Task: estimate the HSE result for trigonal CaZn₂As₂ (P3̄m1, #164).
Answer: calculated direct gap Eg^dir 1.29 eV and calculated band gap in the presence of spin-orbit coupling 1.18 eV

Q: What does HSE give for orthorhombic BaTe₂O₆ (Cmcm, #63)?
A: The calculated direct gap Eg^dir is 3.97 eV and the calculated band gap in the presence of spin-orbit coupling is 3.33 eV.

Task: estimate the HSE result for orthorhombic CdBeS₂ (Pna2₁, #33).
Answer: calculated direct gap Eg^dir 3.60 eV and calculated band gap in the presence of spin-orbit coupling 3.58 eV

Q: What does HSE give for tetragonal SrCu₂S₂ (I4₁/amd, #141)?
A: The calculated direct gap Eg^dir is 3.07 eV and the calculated band gap in the presence of spin-orbit coupling is 3.06 eV.

Task: estimate the r²SCAN result for BaTiOF4 (Pbcm).
Answer: calculated direct gap Eg^dir 3.93 eV

Task: estimate the HSE result for calcite CaCO₃.
Answer: calculated direct gap Eg^dir 7.33 eV

Q: What does PBE0 give for scheelite ZrGeO₄?
A: The calculated direct gap Eg^dir is 6.74 eV, the calculated density is 6.07 g cm⁻³ and the ΔE vs. competing phases is -16 meV atom⁻¹.

Q: What does HSE give for monoclinic ordered BeGeSb₀.₅P₁.₅ (C2, #5)?
A: The calculated direct gap Eg^dir is 1.43 eV and the calculated band gap in the presence of spin-orbit coupling is 1.00 eV.

Task: estimate the HSE result for orthorhombic ZnAlAsS (Pmn2₁, #31).
Answer: calculated direct gap Eg^dir 2.59 eV

Q: What does HSE give for monoclinic Te₂O₅ (P2₁, #4)?
A: The calculated direct gap Eg^dir is 3.37 eV and the calculated band gap in the presence of spin-orbit coupling is 3.16 eV.

Task: estimate the HSE result for orthorhombic SrS₃ (Aea2, #41).
Answer: calculated direct gap Eg^dir 2.07 eV and calculated band gap in the presence of spin-orbit coupling 2.07 eV

Q: What does HSE give for PbGa2O4 (Ama2)?
A: The calculated direct gap Eg^dir is 4.80 eV and the calculated band gap in the presence of spin-orbit coupling is 4.54 eV.

Task: estimate the HSE result for monoclinic Tl₂ZrO₃ (P2₁/m, #11).
Answer: calculated direct gap Eg^dir 2.95 eV

Task: estimate the HSE result for ilmenite-type CuVO₃ (R3̄, #148).
Answer: calculated direct gap Eg^dir 1.48 eV

Task: estimate the HSE result for triclinic Ba₃Ga₄O₉ (P1̄, #2).
Answer: calculated direct gap Eg^dir 4.74 eV and calculated band gap in the presence of spin-orbit coupling 4.68 eV

Task: estimate the r2SCAN+D4 result for rhombohedral BiSiTe₃ (R3̄, #148) (nonmagnetic calculation).
Answer: calculated direct gap Eg^dir 1.09 eV
In experiments on BiSiTe3 (R-3), the band gap is 0.25 eV (infrared absorption edge).

Task: estimate the HSE result for Mg2InSbO6 (R3).
Answer: calculated direct gap Eg^dir 4.17 eV

Task: estimate the HSE result for tetragonal Ba₂CuScO₄ (P4/mmm, #123).
Answer: calculated direct gap Eg^dir 3.53 eV

Q: What does r²SCAN give for CdZn4S5 (P3m1)?
A: The calculated direct gap Eg^dir is 1.97 eV.
As measured, CdZn4S5 (alloy, F-43m) has a band gap of 3.25 eV (film, 190 nm, optical absorption).

Task: estimate the HSE result for trigonal GaGeO₃ (P3̄1m, #162).
Answer: calculated direct gap Eg^dir 4.03 eV and calculated band gap in the presence of spin-orbit coupling 3.93 eV

Q: What does HSE give for Zn2PN3 (Cmc21)?
A: The calculated direct gap Eg^dir is 5.02 eV.

Q: What does HSE give for monoclinic Sr₂CdWO₆ (P2₁/c, #14)?
A: The calculated direct gap Eg^dir is 4.76 eV.

Task: estimate the HSE result for tetragonal Sr₄Bi₂O (I4mm, #107).
Answer: calculated direct gap Eg^dir 1.60 eV and calculated band gap in the presence of spin-orbit coupling 0.89 eV

Q: What does HSE give for monoclinic ordered BeSiAs₀.₅P₁.₅ (C2, #5)?
A: The calculated direct gap Eg^dir is 1.79 eV and the calculated band gap in the presence of spin-orbit coupling is 1.64 eV.

Q: What does HSE give for tetragonal Ga₄GeSb₂Se (I4̄2m, #121)?
A: The calculated direct gap Eg^dir is 0.72 eV.

Q: What does HSE give for monoclinic CdTeI (C2/m, #12)?
A: The calculated direct gap Eg^dir is 2.07 eV and the calculated band gap in the presence of spin-orbit coupling is 1.73 eV.

Q: What does HSE give for monoclinic ordered In₀.₇₅Ga₀.₂₅N (Cm, #8)?
A: The calculated direct gap Eg^dir is 1.01 eV and the calculated band gap in the presence of spin-orbit coupling is 1.01 eV.

Task: estimate the HSE result for CuAu-type In₀.₅Ga₀.₅As.
Answer: calculated direct gap Eg^dir 0.71 eV and calculated band gap in the presence of spin-orbit coupling 0.58 eV
In the lab, In0.5Ga0.5As (alloy, F-43m) shows a band gap of 0.72 eV (polycrystal, 300 K, direct, n = 5e16 to 2.5e18 cm-3, photoconductivity).

Task: estimate the HSE result for trigonal ordered Mg₀.₂Zn₀.₈Se (P3m1, #156).
Answer: calculated direct gap Eg^dir 2.51 eV and calculated band gap in the presence of spin-orbit coupling 2.37 eV

Task: estimate the HSE result for orthorhombic SiSe (Cmc2₁, #36).
Answer: calculated direct gap Eg^dir 1.14 eV

Q: What does HSE give for monoclinic Sn(SeO₃)₂ (P2₁/c, #14)?
A: The calculated direct gap Eg^dir is 5.33 eV and the calculated band gap in the presence of spin-orbit coupling is 5.06 eV.

Task: estimate the HSE result for orthorhombic BiTaO₄.
Answer: calculated direct gap Eg^dir 4.49 eV and calculated band gap in the presence of spin-orbit coupling 4.18 eV
Measurements on BiTaO4 (P-1) find a band gap of 2.77 eV (powder, UV-visible diffuse reflectance). Measurements on BiTaO4 (phase not stated) find a band gap of 2.7 eV.